Computed values

| Crystal | Symmetry | System | Functional | Remark | Result | experiment |
|---|---|---|---|---|---|---|
| Ga2U | P6/mmm | - | PET-OMat-S (machine-learned potential) | doubtful: the cell's symmetry or starting geometry may have kept it from a lower structure | average volume per atom 19.0 Å3/atom | volume 20.52 Å³/atom (diffraction) |
| WAs | Cmcm | +3% (001) biaxial strain, out-of-plane dimension fixed | TM | - | density of electronic states g(E) within roughly 0.4 eV on either side of the Fermi level 0.581 states/eV per atom | - |
| Ti6C5Se | C2/m | - | GFN1-xTB (tight binding) | - | average volume per atom 11.1 Å3/atom | - |
| CoScBC | Pmm2 | - | MACE-MPA-0 (machine-learned potential) | - | formation energy from the elements -0.34 eV per atom | - |
| thallium hexafluoroantimonate | R-3 | - | HSE06 | - | calculated lowest direct band-gap energy E_dir 5.529 eV; harmonic mean of the directional hole effective masses 3.585 mₑ | - |
| BiPbRb | P63mc | - | PBEsol | - | softest optical mode frequency at q = 0 (negative if unstable) 21.09 1/cm | - |
| SiGe3N4O2 | P1 | (001) in-plane biaxial strain of +3% | B1WC | - | calculated lowest direct band-gap energy E_dir 4.402 eV | - |
| K2GeBr6 | I4/m | - | HSE06 | - | calculated lowest direct band-gap energy E_dir 2.055 eV | - |
| double perovskite tricalcium tungstate | - | +1.2% axial strain in the [100] direction | r²SCAN | - | photon energy at which the absorption coefficient reaches 10 μm⁻¹ 4.046 eV; reflectance at 589 nm 13.93 %; real part of the complex refractive index at 589 nm 2.191; extinction coefficient κ (λ = 589 nm) 0.000; real part of the complex refractive index at 193 nm 1.594; extinction coefficient κ (λ = 193 nm) 0.554 | - |
| Pt2WMoNbSi6 | P1 | ordered P1 structure with 0% unlike-atom pairs | PET-MAD-S 1.6 (machine-learned potential) | - | energy relative to the ordered Cm structure -15.27 meV/atom | - |
| InB6As7 | R3 | - | PET-OMat-S (machine-learned potential) | - | softest optical mode frequency at q = 0 (negative if unstable) 109.1 1/cm | - |
| WTiO4 | C2/m | - | r²SCAN-L | doubtful: it includes the strain energy of another functional's geometry | formation energy from the elements -2.48 eV per atom | - |
| dimanganese nitride | Pnnm | (001) in-plane biaxial strain of +1% | PBEsol+DMFT | - | maximum PM-phase persistent d-shell moment 2.898 Bohr magnetons; largest instantaneous d-shell moment m_inst 3.279 Bohr magnetons | - |
| Hf6SnBi2 | P-62m | +1.5% uniaxial strain along [0001] | HISS | - | calculated bandgap energy 0.00 eV | - |
| Al2Ga3InAs2Sb4 | P1 | ordered P1 structure with 36% unlike-atom pairs | HSE06 | - | average volume per atom 27.8 Å3/atom | - |
| Ag2TiN2 | P-3m1 | - | WC | doubtful: it includes the strain energy of another functional's geometry | formation energy from the elements -0.30 eV per atom | - |
| MnTbSb2 | P4/nmm | - | HSE06 | - | density of electronic states g(E) within roughly 0.2 eV on either side of the Fermi level 0.334 states/eV per atom; electron spin polarization in an energy window around EF 22.72 %; largest on-site spin moment 6.164 Bohr magnetons | - |
| YScAu2Cd2 | P4/mmm | -3% biaxial strain in the (110) plane | r²SCAN | - | average volume per atom 20.2 Å3/atom | - |
| Sn6TeSe | Pmm2 | (010) in-plane biaxial strain of +1.6% | PBEsol | - | largest Sn–ligand distance in the first coordination shell 3.288 Å; lattice strain Δd/d0 of the (010) planes -0.299 % | - |
| GaOs2W | P4/mmm | - | PBEsol | - | C13 281.0 GPa; C33 375.9 GPa; C44 168.4 GPa; Poisson's ratio (Hill) 0.329; longitudinal acoustic velocity (polycrystalline average) 5.064 km/s; vt (polycrystal) 2.554 km/s | - |
| GaPd2Mn | I4/mmm | - | PBEsol | - | orbital moment m_orb of the most strongly magnetic element 0.025 Bohr magnetons | - |
| Al2In3P4Sb | R3m | - | MN15 | - | calculated lowest direct band-gap energy E_dir 2.345 eV | - |
| FeLa2LiO6 | R-3 | - | HSE06 | not the ground state | net magnetic moment μ 0.30 μB per atom | - |
| K2SiBr6 | I4/m | - | r²SCAN | - | formation energy from the elements -1.43 eV per atom | - |
| beta-GaS | P63/mmc | +1.5% uniaxial strain along [11-20] | r²SCAN+D3(BJ) | - | electron band mass 0.45 mₑ | - |
| U2Cu4As5 | I4/mmm | - | r²SCAN | - | net magnetic moment μ 0.39 μB per atom | - |
| AlNiPdHf | F-43m | - | RPA@r²SCAN | - | relative energy vs. the P-3m1 polymorph 27.21 meV/atom | - |
| cadmium cyanamide | R-3m | -2.4% (0001) biaxial strain, out-of-plane dimension fixed | HSE06 | - | calculated lowest direct band-gap energy E_dir 3.847 eV; total energy per atom referenced to zero strain 9.630 meV/atom; average in-plane normal stress (+ tensile, − compressive) -4.774 GPa | - |
| PbHgTe2 | P-4m2 | - | MACE-MPA-0 (machine-learned potential) | without LO-TO splitting | top zone-centre optical mode 98 1/cm | - |
| NiIrSr | Imma | -1.6% axial strain in the [100] direction | r²SCAN | - | average volume per atom 17.7 Å3/atom | - |
| C2N2Te2 | P212121 | at 1 GPa | RS-DDH | - | calculated lowest direct band-gap energy E_dir 3.678 eV | - |
| Ga4In3N6As | Cm | - | PET-OMat-S (machine-learned potential) | - | average volume per atom 14.9 Å3/atom | - |